Ti₂NbCo₄Ge₄ (Immm), +0.75% isotropic strain within the (010) plane; r2SCAN; volume: 14 Å3/atom
Ti6C5O (C2/m); r2SCAN; volume: 10 Å3/atom
TlSe-type InGaSe₂, under 2 GPa pressure; PBEsol; volume: 23 Å3/atom
YOCl (Pmmn); HSE06+D3; volume: 22 Å3/atom [observed: YOCl (P4/nmm): volume 16.75 Å³/atom (diffraction)]
Ga₂SeS (P2₁/m); rev-vdW-DF2; volume: 23 Å3/atom
SrMgYTaO₆ (F-43m); r2SCAN; volume: 12 Å3/atom
ScGa2AlN4 (Pm), at 2 GPa; r2SCAN; volume: 12 Å3/atom
Ag₃TeF₈ (C222); LDA (remark: doubtful: it relaxed to a cell whose proportions differ from the given one's by over 8%); volume: 16 Å3/atom
Zr₂NiSi₂ (Immm); r2SCAN; volume: 16 Å3/atom
RbGdS2 (P63/mmc); HSE06; volume: 28 Å3/atom [observed: RbGdS2 (R-3m): volume 27.92 Å³/atom (293 K, diffraction)]
BeMg₇S₆Se₂ (P3m1); PBEsol; volume: 22 Å3/atom
O3-NaCoO2 (R-3m); WC; volume: 9 Å3/atom
Pb₃CdS₂Se₂ (R3m), -0.75% isotropic strain within the (11-20) plane; HSE06; volume: 26 Å3/atom
KTlMnSnI₆ (R3); HSE06; volume: 42 Å3/atom
Mn₂CN₂O₂ (C2/m); rev-vdW-DF2; volume: 10 Å3/atom
In2AlSe4 (I-42m); r2SCAN; volume: 30 Å3/atom
SbOBr (P4/nmm); HSE06+D3; volume: 20 Å3/atom
double perovskite Sr₂CuWO₆, +0.75% isotropic strain within the (100) plane; r2SCAN; volume: 13 Å3/atom [observed: unstrained Sr2CuWO6 (I4/m): volume 12.32 Å³/atom (diffraction)]
Zn₃Hg₂S₄Te (Imm2), +0.8% isotropic strain within the (001) plane; Stillinger-Weber (force field); volume: 24 Å3/atom
Mo₃Te₄ (R-3), -2% axial strain in the [0001] direction; r2SCAN+D3(BJ)-ATM; volume: 26 Å3/atom [observed: unstrained Mo3Te4 (R-3): volume 24.94 Å³/atom (293 K, diffraction)]
orthorhombic Cu₂ZnSiS₄; r2SCAN; volume: 18 Å3/atom [observed: volume 18.26 Å³/atom (296 K, diffraction)]
SO₂ (P2₁); rev-vdW-DF2; volume: 18 Å3/atom [observed: SO2 (Aea2): volume 18.45 Å³/atom (143 K, diffraction)]
Ba₆Bi₃S₂ (I4/mmm); r2SCAN; volume: 45 Å3/atom
Mn₃Si (Pm-3n), under 4 GPa pressure; r2SCAN (remark: doubtful); volume: 11 Å3/atom [observed: Mn3Si (Fm-3m) at ambient pressure: volume 11.71 Å³/atom (diffraction)]
C₈H₈I₄ (P2₁/c), +3% axial strain in the [010] direction; HSE06+D3(BJ); volume: 15 Å3/atom
Ir7Pt (Fmm2), +3% uniaxial strain along [001]; r2SCAN; volume: 15 Å3/atom
Ti₃Ga₅ (Pmmm); r2SCAN; volume: 15 Å3/atom
YCr₂AlO₆ (R3), ordering with R3 symmetry, 62% of pairs unlike; HSE06 (remark: not the ground state); volume: 10 Å3/atom
NbVI6 (P-31m), +1.5% uniaxial strain along [11-20]; rev-vdW-DF2; volume: 35 Å3/atom
Co₂Pt₄AuCu (P4mm), -3% isotropic strain within the (110) plane; r2SCAN; volume: 14 Å3/atom
KNaMgCdBi₂ (Pmm2); PBEsol; volume: 31 Å3/atom
MgCd₂ZnSe₄ (P-42m); HSE06; volume: 27 Å3/atom